{"compound": "NiSi₂", "space_group": "Cmce", "method": "rVV10", "volume [Å³ per atom]": 13.3, "lab value": "NiSi2 (Fm-3m): volume 13.17 Å³/atom (diffraction)"}